{"formula": "Al2LaO6Y", "sg": "R32", "case": "-3% [0001] uniaxial strain, lateral dimensions fixed", "xc": "DFT (PBE)", "calculated direct band gap [eV]": 4.544}
{"formula": "Na2NbO6Ta", "sg": "P4/mmm", "xc": "HSE06@PBE", "calculated direct band gap [eV]": 3.828}
{"formula": "MoSi6W2", "sg": "C222", "case": "(100)-plane biaxial strain: +2.4%", "xc": "DFT (r2SCAN)", "remark": "doubtful: the gap is so narrow that the bands may be crossed or inverted", "calculated direct band gap [eV]": 0.595}
{"formula": "BaPt2Se3", "sg": "P4_12_12", "xc": "DFT (PBE)", "calculated direct band gap [eV]": 0.840}
{"formula": "AuO2Sc", "sg": "P6_3/mmc", "xc": "RPBE", "calculated direct band gap [eV]": 2.036}
{"formula": "I2Te", "sg": "P4_2/mnm", "xc": "HSE06@PBE", "calculated direct band gap [eV]": 1.484}
{"formula": "rutile HfO2", "case": "(001)-plane biaxial strain: +0.8%", "xc": "HSE06@PBE", "calculated direct band gap [eV]": 5.776, "measured": "unstrained HfO2 (phase not stated): smallest direct gap 5.9 eV"}
{"formula": "SSeZn2", "sg": "P3m1", "xc": "rVV10", "calculated direct band gap [eV]": 1.202}
{"formula": "O3SrTi", "sg": "R3m", "case": "(11-20)-plane biaxial strain: +2.25%", "xc": "GW (G0W0 from PBE)", "remark": "doubtful: the cells may differ in a second way, such as a distortion that only some of them made, so their differences needn't come from the stated change", "calculated direct band gap [eV]": 4.486, "measured": "unstrained O3SrTi (Pm-3m): smallest direct gap 3.74 eV (photoelectrolysis quantum efficiency)"}
{"formula": "CdF4Sr", "sg": "R-3m", "xc": "PBE0@PBE", "calculated direct band gap [eV]": 7.494}
{"formula": "LiNbO3", "sg": "C2/m", "xc": "mBJ", "calculated direct band gap [eV]": 4.562, "measured": "LiNbO3 (R3c): smallest direct gap 3.9 eV (single crystal, 298 K, direct transition)"}
{"formula": "BaSeO4", "sg": "F-43m", "case": "on the lattice of BaSO4", "xc": "DFT (PBE)", "calculated direct band gap [eV]": 3.329}
{"formula": "Al2As3GaInP", "sg": "Pm", "case": "(001) biaxial strain, ε∥ = +1.5%, ε⊥ = 0", "xc": "HSE06@PBE", "calculated direct band gap [eV]": 1.675}
{"formula": "CdMgO3Zn", "sg": "P3m1", "xc": "HSE06@PBE", "calculated direct band gap [eV]": 1.948}
{"formula": "BiClO2Pb", "sg": "Cmcm", "xc": "hybrid DFT (HSE06)", "calculated direct band gap [eV]": 3.109, "measured": "optical gap 2.45 eV (at an unstated temperature, by diffuse reflectance, on a powder)"}
{"formula": "C5GeSi4", "sg": "Imm2", "xc": "DFT (PBE)", "calculated direct band gap [eV]": 1.383}
{"formula": "2H-I2Pb", "case": "(0001)-plane biaxial strain: -1.2%", "xc": "GW (G0W0 from PBE)", "calculated direct band gap [eV]": 3.034, "measured": "unstrained I2Pb (P-3m1): band gap 2.3 eV"}
{"formula": "Hg4PbS5", "sg": "Imm2", "case": "(100)-plane biaxial strain: -2%", "xc": "PBE+D3", "calculated direct band gap [eV]": 0.822}
{"formula": "GaS", "sg": "P6_3mc", "xc": "optB88-vdW", "calculated direct band gap [eV]": 1.551, "measured": "GaS (P63/mmc): smallest direct gap 2.92 eV (modulated reflectance at room temperature)"}
{"formula": "Ca2OS", "sg": "P4/mmm", "xc": "DFT (PBEsol)", "calculated direct band gap [eV]": 2.186}
{"formula": "MgO2", "sg": "R-3m", "xc": "DFT (PBEsol)", "calculated direct band gap [eV]": 2.389, "measured": "MgO2 (Pa-3): optical gap 4.41 eV (nanostructure, UV-Vis absorption)"}
{"formula": "MgZn3O4", "sg": "P3m1", "case": "+4.5% uniaxial strain along [0001], other dimensions held", "xc": "DFT (PBEsol)", "calculated direct band gap [eV]": 0.966, "measured": "Mg0.25Zn0.75O (alloy, wurtzite, P63mc): band gap 3.8 eV (film, 300 K, optical absorption)"}
{"formula": "SnSiO4", "sg": "Cmmm", "case": "+1% biaxial strain in the (001) plane", "xc": "GW (G0W0 from PBE)", "calculated direct band gap [eV]": 3.943}
{"formula": "BaO6SrTi2", "sg": "Cm", "xc": "DFT (PBEsol)", "calculated direct band gap [eV]": 2.087, "measured": "BaO6SrTi2 (alloy, Pm-3m): smallest direct gap 3.96 eV (film, optical transmittance)"}
{"formula": "Pb3S3SeZn", "sg": "Pm", "xc": "PBE0", "calculated direct band gap [eV]": 2.867}
{"formula": "InO3Sc", "sg": "R-3", "xc": "GW (G0W0 from PBE)", "calculated direct band gap [eV]": 4.855}
{"formula": "Cd4HgSe5", "sg": "I-4m2", "case": "(100)-plane biaxial strain: +1%", "xc": "hybrid DFT (HSE06)", "calculated direct band gap [eV]": 1.048}
{"formula": "GeN8Si5", "sg": "Pm", "xc": "DFT (PBEsol)", "calculated direct band gap [eV]": 4.003}
{"formula": "alpha-O3Rh2", "xc": "HSE06@PBE", "calculated direct band gap [eV]": 2.164, "measured": "O3Rh2 (III, Pbca): band gap 1.2 eV"}
{"formula": "pyrite-type AlHO2", "case": "Pa-3 symmetry before optimization", "xc": "DFT (PBEsol)", "calculated direct band gap [eV]": 5.434}
{"formula": "alpha-Ga2O3", "sg": "R-3c", "case": "+0.75% uniaxial strain along [1-100]", "xc": "HSE06@PBE", "calculated direct band gap [eV]": 4.549, "measured": "unstrained Ga2O3 (corundum, R-3c): smallest direct gap 5.32 eV"}
{"formula": "BGa2P3", "sg": "Imm2", "xc": "PBE+D4", "calculated direct band gap [eV]": 1.202}